quartz-type GeO₂
functional: DFT-PBE
V/N: 14.4 A^3/atom
measured: volume 13.53 Å³/atom (diffraction)

NbTa₂Ti₃C₆ (P2/m)
functional: DFT-PBEsol
V/N: 10.5 A^3/atom

PbSO₃ (P2₁/m), Ga-on-Pb substitution (Ga_Pb), site fraction 1/6
functional: PBE0@PBE
remark: doubtful
theoretical widest gap in the density of states around EF: 2.485 eV

Bi₂SnSe₂Te₂ (R3m), two-dimensional crystal, 1 monolayer
functional: DFT-PBE
remark: doubtful
electron affinity χ: 3.46 eV

rhombohedral MoS₂, two-dimensional crystal, 2-layer slab
functional: DFT-PBEsol
electron effective mass: 0.44 mₑ

Ga₂Te₂ClI (P2/m), two-dimensional crystal, 1 monolayer
functional: PBE+D3(BJ)
electron effective mass: 0.43 mₑ

W₂S₃Se (Cm), two-dimensional crystal, 3-layer slab
functional: optB88-vdW
cleavage energy: 0.49 J/m2

Cd2SSe (R-3m), (11-20) surface, 7.8 Å film
functional: DFT-PBEsol
VBM depth below vacuum: 5.11 eV

BiCdS₂Br (C2/m)
functional: DFT-r2SCAN
remark: doubtful: it includes the strain energy of another functional's geometry
formation energy per atom: -0.75 eV per atom

ZrGeO4 (I41/a), (001) surface, 5.3 Å film
functional: HSE06@PBE
VBM depth below vacuum: 8.69 eV

VBiC₂ (P3m1), two-dimensional crystal, 1 monolayer
functional: rev-vdW-DF2
remark: doubtful: it includes the strain energy of another functional's geometry
formation energy per atom: 0.82 eV per atom

rock-salt AlAs (Fm3̄m)
functional: DFT-r2SCAN
D(E) averaged from about 0.2 eV below to about 0.2 eV above EF: 0.366 states/eV per atom
mean magnitude of the group velocity on the Fermi surface: 7.355 10⁵ m/s